MgCd2Sn (P4/mmm)
functional: PET-OMAD-S (machine-learned potential)
bulk elastic modulus: 55 GPa

tetragonal Cr2Sn (I4/mmm)
functional: GGA-PBEsol
bulk elastic modulus: 192 GPa

Mo6Ge2P (P-62m)
functional: PET-OMat-S (machine-learned potential)
bulk elastic modulus: 222 GPa

cotunnite (PbCl2) (Pnma), under 8 GPa pressure
functional: GGA-PBEsol
bulk elastic modulus: 75 GPa
measured: PbCl2 (Pnma): bulk modulus 34 GPa (powder, high-pressure XRD equation of state)

rhombohedral ordered Mg0.5Hg0.5Se0.5Te0.5 (R3m)
functional: PET-OMAD-S (machine-learned potential)
bulk elastic modulus: 41 GPa

tetragonal Sc3ZnGa2 (P4/mmm)
functional: PET-OMat-S (machine-learned potential)
bulk elastic modulus: 75 GPa

orthorhombic ordered In0.5Al0.5GaPBi (Amm2)
functional: PET-OMat-S (machine-learned potential)
bulk elastic modulus: 48 GPa

tetragonal Cu4BP (P4/mmm)
functional: SevenNet-l3i5 (machine-learned potential)
bulk elastic modulus: 154 GPa

monoclinic AgZnInSe3 (Cm)
functional: PET-OMat-S (machine-learned potential)
bulk elastic modulus: 47 GPa

tetragonal ScSi2TaO8 (I-4m2)
functional: GGA-PBEsol
bulk elastic modulus: 231 GPa

trigonal RbScS2O8 (P-3m1)
functional: LDA
bulk elastic modulus: 39 GPa

hexagonal NaAgS (P-6m2)
functional: GGA-PBEsol
bulk elastic modulus: 43 GPa

ScGeSbSe4 (R3m)
functional: rVV10
bulk elastic modulus: 39 GPa

CaCd2In (Fm-3m)
functional: PET-OMAD-S (machine-learned potential)
bulk elastic modulus: 43 GPa

tetragonal TaRu5Si4 (P4/mmm)
functional: HSE
bulk elastic modulus: 290 GPa

cubic ZrRu2In (Fm-3m)
functional: LDA
bulk elastic modulus: 211 GPa

rhombohedral RaB2H6 (R3m)
functional: PET-MAD-S 1.6 (machine-learned potential)
bulk elastic modulus: 22 GPa

Hf4Au4InGa3 (P-43m)
functional: HSE12
bulk elastic modulus: 134 GPa

triclinic HfNb3AuIn (P1)
functional: GGA-PBEsol
bulk elastic modulus: 156 GPa

rhombohedral Sc2AsSe (R-3m)
functional: GGA-PBEsol
bulk elastic modulus: 90 GPa

Ba2Se2S (P-1)
functional: GGA-PBEsol
bulk elastic modulus: 39 GPa

trigonal CsHgInI6 (P312)
functional: GGA-PBEsol
bulk elastic modulus: 11 GPa

InGaSb2O8 (P-1)
functional: HSE12s
bulk elastic modulus: 215 GPa

orthorhombic ordered Cs0.8K0.2Cl0.2I0.8 (Immm)
functional: GGA-PBEsol
bulk elastic modulus: 11 GPa